DFT results

Task: estimate the DFT (PBE) result for Nb5N6 (P6_3/mcm, hexagonal) (under biaxial strain of -0.8% in the (10-10) plane).
Answer: unit-cell edge length c 10.32 Å, mass density 7.486 g/cm3, average nearest-neighbor distance ⟨dNN⟩ 2.143 Å, shortest Nb nearest-neighbour distance 2.130 Å, maximum first-shell bond length around niobium 2.199 Å and perpendicular strain ε⊥ along the (10-10) normal 0.549 %
When unstrained Nb5N6 (P63/mcm) is measured, a = 5.193, c = 10.38 Å (diffraction).

Q: What does DFT (PBE) give for Ca2TiCrO6 (P4/mmm, tetragonal) (pressure: 4 GPa)?
A: The lattice parameter along the a axis is 3.802 Å, the unit-cell edge length c is 7.633 Å, the mass density is 4.153 g/cm3, the average nearest-neighbor distance ⟨dNN⟩ is 2.049 Å, the shortest Cr nearest-neighbour distance is 1.880 Å and the maximum first-shell bond length around chromium is 1.901 Å.

Task: estimate the DFT (PBE) result for inverse perovskite Sc3InC (remark: without LO-TO splitting).
Answer: highest-frequency Γ mode without LO–TO splitting 433 cm⁻¹

Task: estimate the PET-OMat-S (machine-learned potential) result for ordered Sn0.5Si0.5C (P6_3mc, hexagonal) (-0.5% [0001] uniaxial strain).
Answer: volume 13.3 Å^3/atom

Task: estimate the MACE-MPA-0 (machine-learned potential) result for Pt4FeAl3 (P3m1, trigonal).
Answer: ΔHf -0.56 eV/atom

Q: What does DFT (PBE) give for NbZr2O6 (P-3m1, trigonal)?
A: The mass density is 6.271 g/cm3, the average nearest-neighbor distance ⟨dNN⟩ is 2.183 Å, the lattice parameter along the a axis is 3.593 Å, the unit-cell edge length c is 8.796 Å and the ⟨d⟩ from the Nb site to its 8 NNs is 2.174 Å.

Q: What does DFT (PBE) give for ordered Ge0.25Si0.75O2 (Cmmm, orthorhombic)?
A: The calculated minimum direct energy gap is 3.550 eV.

Q: What does r2SCAN meta-GGA give for W4Ag3 (Fmm2, orthorhombic)?
A: The maximum first-shell bond length around silver is 3.269 Å.

Q: What does GFN1-xTB (tight binding) give for beta-silicon nitride (+4.5% [1-100]/[11-20] shear strain)?
A: The CBM effective mass is 1.31 m0.
Experiment gives Si3N4 (amorphous) an electron mass of 0.5 m_e (film, approximate value).

Task: estimate the DFT (PBE) result for Fe3Co2Ni (P4/mmm, tetragonal) (under biaxial strain of -1% in the (100) plane).
Answer: unit-cell edge length c 8.278 Å, mass density 8.239 g/cm3, average nearest-neighbor distance ⟨dNN⟩ 2.464 Å, shortest Ni nearest-neighbour distance 2.467 Å, maximum first-shell bond length around nickel 2.935 Å and perpendicular strain ε⊥ along the (100) normal 1.791 %

Q: What does DFT (PBE) give for LaRu3Si2 (P6/mmm, hexagonal) (pressure: 12 GPa)?
A: The volumetric change is -5.941 %.

Task: estimate the DFT (PBEsol) result for Ta2Nb2As4SbP3 (Cm, monoclinic) (under biaxial strain of -0.5% in the (010) plane).
Answer: energy difference ΔE with respect to the unstrained lattice 1.025 meV atom⁻¹ and average in-plane stress (tensile positive) -1.764 GPa

Task: estimate the DFT (PBEsol) result for an ultrathin sheet of ordered Sb2Se2.5S0.5.
Answer: CBM depth below vacuum 4.75 eV

Q: What does PET-OMat-S (machine-learned potential) give for A15 Nb3Ir?
A: The volume is 17.3 Å^3/atom.
In experiments on it, the volume is 16.92 Å³/atom (diffraction).

Task: estimate the DFT (PBEsol) result for Au2ZnSnTe4 (I-42m, tetragonal).
Answer: N(E) within ~0.2 eV of EF 0.201 states/eV per atom

Q: What does DFT (PBE) give for CaPbTi2O6 (P4mm) (+1.5% uniaxial strain along [110])?
A: The directional harmonic mean hole mass ⟨1/mh*⟩⁻¹ is 0.541 m0, the energy difference ΔE with respect to the unstrained lattice is 1.199 meV atom⁻¹ and the axial stress under uniaxial loading (tensile positive) is 1.915 GPa.